Computed values

When VCoGe (space group P63/mmc, No. 194) (biaxially strained by -2.4% in the (0001) plane, cell otherwise fixed) is calculated with AM05 (remark: doubtful: the average over energy may be far from the value at the Fermi level itself, and can even change the other way), the mean density of states in a window of roughly ±0.2 eV centred on EF is 1.004 states/eV per atom. When copper aluminum diselenide (CuAlSe2) (space group P42/m, No. 84) (under biaxial strain of +0.75% in the (001) plane) is calculated with r2SCAN+rVV10, the energy difference ΔE with respect to the unstrained lattice is 0.338 meV per atom and the mean in-plane stress σ∥ (positive = tensile) is 0.281 GPa. When BeHg4Se5 (space group I-4, No. 82) (under biaxial strain of +1% in the (001) plane) is calculated with DFT (r2SCAN), the (001) out-of-plane strain is -1.348 %. When Ga3AlN2P2 (space group Cm, No. 8) (under uniaxial strain of -0.75% in the [010] direction) is calculated with hybrid DFT (HSE06), the calculated band gap is 0.77 eV. Experimentally, LaFeO3 (orthorhombic perovskite, Pnma) has a saturation moment per atom of 0.0088 μB (single crystal, in a saturating field, weak ferromagnetic moment of canted antiferromagnet). We ran PBEsol+SOC on rhombohedral lanthanum ferrite and found that its net magnetic moment μ is 0.73 μB per atom. Measurements on unstrained NiGe (Pnma) find a volume of 13.40 Å³/atom (diffraction). We ran hybrid DFT (HSE06) on orthorhombic NiGe (space group Pnma) (-1% uniaxial strain along [001]) and found that its V/N is 13.1 A^3/atom. We ran hybrid DFT (HSE06) on La6Sb3Se2S (space group C2/m, No. 12) (under uniaxial strain of +1.5% in the [010] direction) and found that its V/N is 31.6 A^3/atom. When MgCdIn4O8 (space group F-43m) is calculated with PET-MAD-S 1.6 (machine-learned potential), the average κL at room temperature is 11.91 W/(m K) and the κl,avg (300 K, no isotope scattering) is 11.99 W/(m K). We ran DFT (PBEsol) on HfTa2Nb3N6 (space group P-6m2, No. 187) (remark: without LO-TO splitting) and found that its maximum zone-center phonon frequency (no LO-TO splitting) is 663 cm^-1. When GeSiN2O (space group Cm) is calculated with BLYP, the calculated Eg^dir is 4.055 eV. We ran HSEsol on PtPd2Cu (space group P4/mmm, No. 123) and found that its V/N is 13.8 A^3/atom. We ran DFT (PBEsol) on Ti2CuPd5 (space group I4/mmm, No. 139) and found that its spin polarization P close to the Fermi level is 46.81 % and its highest spin moment of any atom is 0.362 Bohr magnetons. We ran PBEsol+DMFT on CdI2-type vanadium diiodide (under uniaxial strain of +3% in the [1-100] direction) and found that its maximum dynamically screened moment of a d shell in the paramagnetic state is 3.024 Bohr magnetons and its largest unscreened (instantaneous) d-shell local moment is 3.112 Bohr magnetons. When MgCdZnS3 (space group Cm) is calculated with AFQMC, the cohesive energy (E_coh) is 3.352 eV per atom. When Zr3GeO8 (space group I-42m, No. 121) (+1.5% shear, axes [001] and [110]) is calculated with PET-OMat-S (machine-learned potential), the energy difference ΔE with respect to the unstrained lattice is 0.229 meV per atom and the σ_shear is 0.413 GPa. When Cu2TlGaSe4 (space group I-4, No. 82) is calculated with DFT (LDA), the VRH shear modulus G is 25.57 GPa, the E_Hill is 68.45 GPa, the highest Gamma-point phonon wavenumber of the calculated cell is 240.1 cm^-1, the ν_VRH is 0.339, the longitudinal acoustic velocity (polycrystalline average) is 3.984 km s⁻¹ and the shear sound speed (polycrystalline) is 1.968 km s⁻¹. We ran GW (G0W0 from r2SCAN) on K2YBiTe4 (space group P2/m, No. 10) and found that its calculated Eg^dir is 2.535 eV. Measurements on unstrained TiCoSb (half-Heusler C1b, F-43m) find a hole mass of 1.9 m_e (single crystal, heavy holes, ARPES). When half-Heusler TiCoSb (space group F-43m) (+1.5% biaxial strain in the (001) plane) is calculated with WC, the orientationally averaged effective hole mass (harmonic average) is 0.737 mₑ, the energy difference ΔE with respect to the unstrained lattice is 6.992 meV per atom and the mean in-plane stress σ∥ (positive = tensile) is 4.541 GPa. We ran hybrid DFT (HSE06) on LiMgAuSe2 (space group Pccm, No. 49) and found that its calculated band gap is 2.80 eV. When BeMg4SSe4 (space group R3m) is calculated with hybrid DFT (HSE06), the frequency of the lowest Γ-point optical mode (negative values denote imaginary frequencies) is 35.98 cm^-1. In experiments on WSnO4 (β, P213), the optical gap is 2.91 eV (powder, microcubes). When WSnO4 (space group Pnna, No. 52) is calculated with r2SCAN+SOC, the calculated Eg^dir is 1.484 eV. We ran DFT (PBEsol) on rock-salt calcium oxide (space group Fm-3m, No. 225) and found that its highest Gamma-point phonon wavenumber of the calculated cell is 274.2 cm^-1. We ran HLE17 on CdGe2O2Br2 (space group C2/m, No. 12) and found that its orientationally averaged effective hole mass (harmonic average) is 1.866 mₑ. We ran r2SCAN+rVV10 on PbMnBr2I2 (space group C2/m) (remark: doubtful) and found that its orientationally averaged effective hole mass (harmonic average) is 0.613 mₑ.